Calculated properties

Within DFT (PBEsol), SiO2 (R32) (at 5 GPa) (remark: without LO-TO splitting) is found to have a highest-frequency Γ mode without LO–TO splitting of 1177 1/cm. When SiO2 (P42/mnm) at ambient pressure is measured, the highest zone-centre phonon is 966.2 cm⁻¹ (Raman).
KTaO3 (Pm-3m) was studied in rev-vdW-DF2 (remark: without LO-TO splitting), where its highest-frequency Γ mode without LO–TO splitting equals 531 1/cm. In experiments on KTaO3 (Pm-3m), the highest zone-centre phonon is 838 cm⁻¹ (cubic perovskite, 295 K, infrared reflectance).
Within r²SCAN+rVV10, ZnSbP (P3m1) (on the lattice of HgSbP) (remark: without LO-TO splitting) is found to have a highest-frequency Γ mode without LO–TO splitting of 254 1/cm.
Within r2SCAN meta-GGA, As1 Cu1 O4 Pb1 (P1̄, triclinic) (remark: without LO-TO splitting) is found to have a highest-frequency Γ mode without LO–TO splitting of 821 1/cm.
ordered Mg₀.₂Cd₀.₈Se₀.₄Te₀.₆ (R3m, rhombohedral) (pressure: 4 GPa) was studied in HSE06 hybrid DFT (remark: without LO-TO splitting), where its highest-frequency Γ mode without LO–TO splitting equals 304 1/cm.
As1 B5 N3 P1 (Imm2, orthorhombic) (+3% equibiaxial strain in (100)) was studied in DFT (PBEsol) (remark: without LO-TO splitting), where its highest-frequency Γ mode without LO–TO splitting equals 973 1/cm.
Within r2SCAN meta-GGA, Cd1 Li1 Na1 O2 (P3m1, trigonal) (-1.5% equibiaxial strain in (112̄0)) (remark: without LO-TO splitting) is found to have a highest-frequency Γ mode without LO–TO splitting of 509 1/cm.
Within r2SCAN meta-GGA, Cu1 Ni1 Sb2 (P3̄m1, trigonal) (remark: without LO-TO splitting) is found to have a highest-frequency Γ mode without LO–TO splitting of 227 1/cm.
Ag1 Au2 Zn1 (P4/mmm, tetragonal) (pressure: 12 GPa) was studied in HISS (remark: without LO-TO splitting), where its highest-frequency Γ mode without LO–TO splitting equals 203 1/cm.
As1 Ca1 Cd1 Sb1 Sr1 (Cmc2₁, orthorhombic) (uniaxial strain ∥ [100]: +2%) was studied in DFT (PBEsol) (remark: without LO-TO splitting), where its highest-frequency Γ mode without LO–TO splitting equals 217 1/cm.
Within MACE-MPA-0 (machine-learned potential), B1 Co3 Zr1 (Pm3̄m, cubic) (remark: without LO-TO splitting) is found to have a highest-frequency Γ mode without LO–TO splitting of 634 1/cm.
aluminum monotelluride (Fm3̄m, cubic) was studied in r2SCAN meta-GGA (remark: without LO-TO splitting), where its highest-frequency Γ mode without LO–TO splitting equals 124 1/cm.
Within r²SCAN+rVV10, Se8 Te3 W1 (R3̄m, rhombohedral) (remark: without LO-TO splitting) is found to have a highest-frequency Γ mode without LO–TO splitting of 216 1/cm.
Within SevenNet-0 (machine-learned potential), Au1 Si2 Y2 Zn1 (P6̄m2, hexagonal) (remark: without LO-TO splitting) is found to have a highest-frequency Γ mode without LO–TO splitting of 315 1/cm.
Within r2SCAN meta-GGA, ordered HgS₀.₅Se₀.₅ (P3m1, trigonal) (remark: without LO-TO splitting) is found to have a highest-frequency Γ mode without LO–TO splitting of 240 1/cm.
YPd2Al (P63/mmc) (at 9 GPa) was studied in HSE06 hybrid DFT (remark: without LO-TO splitting), where its highest-frequency Γ mode without LO–TO splitting equals 316 1/cm.